Simulation summary

In3GaSe2S2 [R3m], +2% biaxial strain in the (0001) plane, other dimensions held; HSE06+D3(BJ); calculated band gap: 1.15 eV
CaTaN2 [R-3m]; PBEsol; lowest optical phonon at the zone centre (negative if imaginary): 166.0 cm⁻¹
ceria (CeO2) [Fm-3m, no. 225], +1.6% uniaxial strain along [110]; LDA; calculated band gap: 1.83 eV; vs expt.: unstrained CeO2 (fluorite, Fm-3m): band gap = 3.23 eV (diffuse reflectance)
MgGeP2O8 [C2/m]; PBEsol (remark: without LO-TO splitting); highest zone-center phonon frequency: 1221 cm-1
Mg8Cu2AlZn [P422, no. 89], -1% uniaxial strain along [001]; HSE06; volume: 19.3 Å³/atom
LaAu2Si2 [I4/mmm, no. 139]; HISS+SOC (remark: without LO-TO splitting); highest zone-center phonon frequency: 430 cm-1
Ag2HgSiSeTe3 [Cm, no. 8]; r2SCAN; elastic Debye temperature: 144.5 K
Cd2Sn2BiAs3 [C2, no. 5]; PBEsol; density: 6.200 g/cm³; mean distance to the nearest neighbour: 2.659 Å; lattice constant a: 13.77 Å; lattice constant b: 6.190 Å; lattice constant c: 6.305 Å; β of the conventional cell: 116.7 °